Simulation summary

DFT (LDA) gives ordered Ta$_{0.5}$Nb$_{0.5}$As (Imm2, No. 44) (+2.4% equibiaxial strain in (001)) an average volume per atom of 17.3 Å³ per atom.

DFT-PBEsol gives Sr3PbS4 (P4/mmm) an average volume per atom of 26.5 Å³ per atom.

DFT (r2SCAN) predicts that Bi1 Co2 O6 (P-31m, No. 162) has an average volume per atom of 10.5 Å³ per atom.

hybrid DFT (HSE06) predicts that Cl3 Li3 Mo1 O3 (R3, No. 146) has an average volume per atom of 15.1 Å³ per atom.

In the lab, S4 Sc2 Sr1 (Pnma) shows a volume of 21.44 Å³/atom (diffraction). DFT-PBEsol gives S4 Sc2 Sr1 (I422, No. 97) an average volume per atom of 25.0 Å³ per atom.

B3PW91 gives ordered Cs$_{1.5}$Rb$_{0.5}$O (P-4m2, No. 115) an average volume per atom of 30.4 Å³ per atom.

DFT (r2SCAN) predicts that SrLaO4 (Cm) has an average volume per atom of 16.1 Å³ per atom.

DFT-PBEsol predicts that Ir3Al (I4/mcm) (+2% biaxial strain in the (001) plane) has an average volume per atom of 14.2 Å³ per atom.

r²SCAN+D3(BJ) gives Tl4Ga4Se7Te (P3m1) an average volume per atom of 28.2 Å³ per atom.

DFT (r2SCAN) predicts that La2 Nb1 O8 Ta1 (C2, No. 5) has an average volume per atom of 13.8 Å³ per atom.

In experiments on unstrained O5 Ta2 (Pmmm), the volume is 12.73 Å³/atom (diffraction). PET-OMat-S+D3(BJ) (machine-learned potential) gives O5 Ta2 (Pmmn, No. 59) (uniaxial strain ε = -0.5% along [100]) an average volume per atom of 14.0 Å³ per atom.

DFT (r2SCAN) predicts that ScHfNi4Al2 (P-6m2) has an average volume per atom of 14.3 Å³ per atom.